First-principles data

Q: What does GFN1-xTB (tight binding) give for GeSi2 (P3m1, #156)?
A: The atomic volume is 22.7 Å³/atom.

Task: estimate the PET-OMat-S (machine-learned potential) result for SrAsFeMnO6 (R3, #146) (remark: not the ground state; without LO-TO splitting).
Answer: highest optical phonon frequency at Γ 640 cm-1

Task: estimate the PBEsol result for Al5InN6 (C2/m).
Answer: mean Al-site bond distance (CN = 6) 2.065 Å

As measured, Zr3N4 (I-43d) has a band gap of 1.6 eV (cubic (c-Zr3N4)).
Q: What does HSE06@PBE give for c-trizirconium tetranitride?
A: The theoretical band gap is 1.90 eV.

Task: estimate the r2SCAN result for NaLi3Fe4O8 (P-1).
Answer: theoretical Eg sampled on the k-grid (possibly larger than the full-zone gap, set to 0 when less than 0.1 eV) 1.34 eV

Task: estimate the PBE result for La4S5O (Cm, #8) (-1.2% biaxial strain in the (001) plane).
Answer: atomic volume 25.6 Å³/atom

Q: What does PET-OMAD-S (machine-learned potential) give for dipotassium selenide (P63/mmc, #194) (at 0.5 GPa) (remark: without LO-TO splitting)?
A: The highest optical phonon frequency at Γ is 176 cm-1.

Measurements on SiO2 (P3121) find a volume of 12.58 Å³/atom (diffraction).
Q: What does r2SCAN give for silicon(IV) oxide (I41/amd, #141)?
A: The atomic volume is 8.5 Å³/atom.

In experiments on unstrained LiNbO3 (R3c), the smallest direct gap is 4.3 eV (single crystal, 298 K, direct transition).
Task: estimate the HSE06@PBE result for lithium metaniobate (P4mm, #99) (+2.25% shear strain between [001] and [110]).
Answer: theoretical Eg (direct) 4.612 eV

Task: estimate the WC result for B2AsSb (P-4m2, #115) (+2% biaxial strain in the (001) plane, other dimensions held).
Answer: lowest ω_opt(Γ) (< 0 if imaginary) 149.2 cm-1

Task: estimate the PBEsol result for Nb3W2Si3 (P63/mcm, #193).
Answer: atomic volume 15.3 Å³/atom

Task: estimate the PBE result for NiPdGeSi (Pm, #6).
Answer: ΔEf -0.40 eV per atom